First-principles data

When monoclinic Li2AgAsSeS3 (Cm) is calculated with HSEsol, the computed electronic band gap is 2.14 eV. We ran HSE06 on hexagonal CaPdO3 (P63/mmc) (at 12 GPa) and found that its volume per atom is 11.5 Å³ per atom. When tetragonal YGe2 (I41/amd) is calculated with PBEsol, the volume per atom is 21.1 Å³ per atom. We ran rev-vdW-DF2 on orthorhombic C6H2Br2N2O (P212121) (at 1 GPa) and found that its average electron effective mass is 3.99 m₀. We ran r²SCAN on La2Hf2O5Se2 (I4/mmm) and found that its volume per atom is 18.4 Å³ per atom. We ran r²SCAN on tetragonal Cu9In2Ge (P4/mmm) (+1% biaxial strain in the (110) plane) and found that its average DOS within approximately ±0.4 eV of the Fermi level is 0.295 states/eV per atom, its E(ε) − E(0) is 1.844 meV/atom and its mean in-plane stress (negative in compression) is 2.188 GPa. We ran r²SCAN on monoclinic ordered Sc0.75Al0.25N (P2/m) and found that its relative energy vs. P21/m ordering is 24.70 meV/atom. We ran r2SCAN+D3(BJ) on rhombohedral Bi2Se2Te (R3m) (+3% biaxial strain in the (0001) plane) and found that its volume per atom is 31.6 Å³ per atom. Experiment gives unstrained Bi2Se2Te (R-3m) a volume of 29.43 Å³/atom (diffraction). We ran r2SCAN+rVV10 on tetragonal NiZr4N5 (I4/m) and found that its E_f is -1.61 eV per atom. We ran PBEsol on LaCoGaSi (Cmcm) and found that its average DOS within approximately ±0.2 eV of the Fermi level is 0.856 states/eV per atom, its VRH shear modulus G is 30.82 GPa, its polycrystalline Young's modulus (Hill) is 84.16 GPa, its isotropic Poisson ratio (VRH) is 0.365, its longitudinal sound speed in the polycrystalline material is 4.642 km s⁻¹ and its shear sound speed (polycrystalline) is 2.138 km s⁻¹. We ran HSE06 on Fe2Co2Si (R-3m) and found that its magnetic moment per atom is 1.73 μB per atom. We ran r²SCAN on Ta5Ru (C2/m) (-0.5% biaxial strain in the (001) plane) and found that its lattice parameter a is 10.28 angstrom, its unit-cell parameter b is 3.231 angstrom, its c-axis lattice parameter is 6.530 angstrom, its theoretical density is 16.28 g/cm³, its mean NN distance is 2.778 angstrom and its shortest bond length from Ta to its first coordination sphere is 2.774 angstrom. We ran PBEsol on rhombohedral KLiNb2S6 (R3) (remark: without LO-TO splitting) and found that its ω_max(Γ) is 408 cm^-1. When Ag7Bi3 (C2/m) (on the lattice of Ag7In3) is calculated with HSE06, the computed electronic band gap is 0.00 eV. We ran SevenNet-0 (machine-learned potential) on RbSnBi (P63mc) and found that its C44 is 5.50 GPa, its isotropic Poisson ratio (VRH) is 0.266, its longitudinal sound speed in the polycrystalline material is 1.923 km s⁻¹, its shear sound speed (polycrystalline) is 1.086 km s⁻¹ and its θD^el is 102.3 K. We ran r²SCAN on monoclinic Ta2Nb4As3Bi3 (Cm) and found that its average DOS within approximately ±0.4 eV of the Fermi level is 0.410 states/eV per atom.